Calculations on InAlSe3 [Cc] with PBEsol (remark: doubtful) yield an orientationally averaged electronic relative permittivity ε_r,∞ of 7.570 and a n_avg (long-wavelength limit, mean over directions) of 2.751.
Calculations on CsRbIn2O2 [Cm, no. 8] with r2SCAN+D3(BJ) yield an orientationally averaged electronic relative permittivity ε_r,∞ of 5.048 and a n_avg (long-wavelength limit, mean over directions) of 2.247.
With PBEsol, we obtain for AgInAt4 [I-4, no. 82] (-1.6% biaxial strain in the (001) plane) (remark: doubtful) an orientationally averaged electronic relative permittivity ε_r,∞ of 6.650 and a n_avg (long-wavelength limit, mean over directions) of 2.579.
With r2SCAN+D3(BJ)-ATM, we obtain for palmierite-type Ba3Nb2O8 an orientationally averaged electronic relative permittivity ε_r,∞ of 3.580, a n_avg (long-wavelength limit, mean over directions) of 1.892 and a birefringence n_∥ − n_⊥ relative to the optic axis of 0.031.
With r2SCAN, we obtain for BeMgCd2Te4 [P-42m, no. 111] an orientationally averaged electronic relative permittivity ε_r,∞ of 6.708, a n_avg (long-wavelength limit, mean over directions) of 2.590 and a birefringence n_∥ − n_⊥ relative to the optic axis of 0.025.
With r2SCAN, we obtain for Na2AgI3 [Immm, no. 71] an orientationally averaged electronic relative permittivity ε_r,∞ of 3.984 and a n_avg (long-wavelength limit, mean over directions) of 1.996.
Calculations on Cs2Sr2PBi [P4mm, no. 99] with r2SCAN yield an orientationally averaged electronic relative permittivity ε_r,∞ of 5.723 and a n_avg (long-wavelength limit, mean over directions) of 2.392.
As measured, BaSnO3 (Pm-3m) has a refractive index of 2.35 (single crystal, at 355 nm, melt-grown, ellipsometry). As measured, BaSnO3 (cubic perovskite, Pm-3m) has an electronic permittivity of 4.3 (single crystal, 300 K, spectroscopic ellipsometry). Calculations on BaSnO3 [Pnma, no. 62] with r2SCAN yield an orientationally averaged electronic relative permittivity ε_r,∞ of 3.432 and a n_avg (long-wavelength limit, mean over directions) of 1.853.